Within HSE06 + SOC, BaAgAs in P63/mmc is found to have a undoped Seebeck coefficient (a, 300 K) of 84 μV/K. lanthanum phosphinate in P-1 (300 K) was studied in r2SCAN meta-GGA, where its median free path (heat carriers) equals 22 nm and its median lifetime (heat carriers) equals 8.2 ps. intermetallic PdAu2Zn3 in P4/mmm was studied in r2SCAN meta-GGA, where its field gradient Vzz (Au) equals 1.86 ×10²¹ V/m² and its field gradient's asymmetry (Au) equals 0.00. Within r2SCAN meta-GGA, MnRhTeO6 in P-31c is found to have a spin wave stiffness of 259 meV Å² and an exchange stiffness of 4.1 pJ/m. Interstitial Ni in amorphous La2O3 was studied in HSE06 hybrid DFT (remark: this method failed its lab check; a learned potential made the glass), where its standard deviation over sites of the transition level above valence band (+3/+2) equals 0.10 eV, its standard deviation over sites of the transition level above valence band (+2/+1) equals 0.29 eV and its standard deviation over sites of the transition level above valence band (+1/0) equals 0.16 eV. Within r2SCAN meta-GGA, intermetallic Ti2CrAl in P4/mmm is found to have a Neel temperature of 459 K and a fastest magnon speed of 46 km/s. Within r2SCAN meta-GGA, intermetallic Hf2Ir in I4/mcm is found to have a field gradient Vzz (Hf) of 25.6 ×10²¹ V/m², a quadrupole coupling size (Hf) of 2088 MHz, a field gradient Vzz (Ir) of -12.3 ×10²¹ V/m² and a field gradient's asymmetry (Ir) of 0.00. BiOCl monolayer supported on Sc(0001) was studied in r2SCAN+rVV10 with HSE06 band edges (remark: the sheet didn't stay whole; this method failed a lab check: a barrier's change between two contacts, against spectra), where its electron barrier equals 0.069 eV. Within r2SCAN + SOC, intermetallic Ti2Co2In in Immm is found to have an orbital moments (spins along a, Ti) of -0.010 μB. TiFeP (titanium iron phosphide) in Pnma was studied in r2SCAN + SOC, where its orbital moments (spins along a, Fe) equals 0.045 μB and its orbital moments (spins along b, Fe) equals 0.043 μB. Within HSE06 + SOC, p-type carriers in barium iodate in C2/c is found to have a highest power factor over relaxation time (300 K) of 12 ×10¹⁰ W/(m K² s), a highest power factor over relaxation time (600 K) of 24 ×10¹⁰ W/(m K² s) and a highest power factor over relaxation time (900 K) of 28 ×10¹⁰ W/(m K² s). Within r2SCAN + SOC, intermetallic CrNi2 in Cmcm is found to have an orbital moments (spins along [1 −0.56 0], Cr) of 0.005 μB and an orbital moments (spins along [1 0.06 0], Cr) of 0.009 μB. Within r2SCAN+rVV10 with HSE06 band edges, Fm-3m PbS(100) on Fm-3m NiO(100) (remark: this method missed its lab check) is found to have a conduction offset (film less substrate) of -3.34 eV. Sb(0001) on PbF2(110) (fluorite structure) was studied in r2SCAN+rVV10, where its spacing equals 3.33 Å. intermetallic Sc2Fe3Ru in P63/mmc was studied in r2SCAN + SOC, where its magnetic anisotropy constant equals 0.099 MJ/m³, its magnetic anisotropy energy equals 0.019 meV per magnetic atom, its magnetic anisotropy field equals 0.31 T, its magnetic hardness parameter equals 0.44 and its bound on the energy product equals 122 kJ/m³. Within r2SCAN + SOC, Mn2NiPd6 in Fmmm is found to have an orbital moments (spins along a, Mn) of 0.016 μB and an orbital moments (spins along b, Mn) of 0.015 μB. Within r2SCAN meta-GGA, intermetallic Ni5Ir in Cm is found to have a field gradient Vzz (Ir) of -7.42 ×10²¹ V/m², a field gradient's asymmetry (Ir) of 0.06, a quadrupole coupling size (Ir) of 146 MHz and a highest NQR line (Ir) of 73.2 MHz. Within r2SCAN+rVV10, Tl2PaSnSe4 (thallium protactinium tin selenide) in P2/m is found to have a nearest neighbours (Pa–Se) of 2.83 Å, a nearest neighbours (Sn–Se) of 2.98 Å and a nearest neighbours (Tl–Se) of 3.24 Å. ThCrB4 (thorium chromium boride) in Pbam was studied in r2SCAN + SOC, where its orbital moments (spins along b, Th) equals -0.004 μB and its orbital moments (spins along a, Th) equals -0.004 μB. Within r2SCAN meta-GGA, CaGeS2 in Pmc21 is found to have a rms displacement along one axis at 0 K (Ca) of 0.055 Å, a rms displacement along one axis at 0 K (Ge) of 0.046 Å and a rms displacement along one axis at 0 K (S) of 0.054 Å. Fe2RhO (iron rhodium oxide) in P3m1 was studied in r2SCAN + SOC, where its magnetic anisotropy constant equals -0.68 MJ/m³ and its magnetic anisotropy energy equals -0.10 meV per magnetic atom. intermetallic CoNiIr in C2/m was studied in r2SCAN meta-GGA, where its field gradient Vzz (Ir) equals -7.18 ×10²¹ V/m², its field gradient's asymmetry (Ir) equals 0.51, its quadrupole coupling size (Ir) equals 142 MHz and its highest NQR line (Ir) equals 73.9 MHz. Within r2SCAN meta-GGA, RbCl2F8 in C2/m is found to have a hole mass (along a) of 4.2 m_e and a hole mass (along b) of 23 m_e. Au-197 Mossbauer data on Ag2PbAuCl6 (silver lead gold chloride) in P-1 was studied in r2SCAN+rVV10, where its quadrupole splitting (Au) equals 0.46 mm/s, its field gradient Vzz (Au) equals 3.75 ×10²¹ V/m² and its field gradient's asymmetry (Au) equals 1. Within GW (G0W0 from r2SCAN), half-Heusler niobium iron antimonide is found to have a calculated least direct gap of 1.22 eV, a calculated band gap with spin-orbit coupling of 0.72 eV and a calculated least direct gap with spin-orbit coupling of 1.22 eV. Experiment gives NbFeSb (F-43m) a band gap of 0.51 eV (at an unstated temperature, from high-temperature transport measurements). Within HSE06 + SOC, Ba2P7Cl in P21/m is found to have a undoped carriers of each sign (900 K) of 4e+14 per cm³. Within r2SCAN+rVV10, TlHg2InBr4 (thallium mercury indium bromide) in P1 is found to have a field gradient's asymmetry (Tl) of 0.24. Sr2YReO6 double perovskite was studied in r2SCAN meta-GGA, where its calculated band gap equals 0.37 eV. Within r2SCAN + SOC, K3LiNiO4 (potassium lithium nickel oxide) in C2/c is found to have a magnetic anisotropy constant of 0.59 MJ/m³ and a magnetic anisotropy energy of 0.50 meV per magnetic atom. Within r2SCAN+rVV10, RbGdHgS3 (rubidium gadolinium mercury sulfide) in Cmcm is found to have a field gradient's asymmetry (Rb) of 0.14. Sc2Co2Cu in P4/mbm was studied in r2SCAN meta-GGA, where its bulk over shear modulus equals 3.15. intermetallic BaMg2PtAl in P4/mmm was studied in r2SCAN meta-GGA, where its field gradient Vzz (Ba) equals 0.13 ×10²¹ V/m², its quadrupole coupling size (Ba) equals 0.755 MHz and its highest NQR line (Ba) equals 0.378 MHz.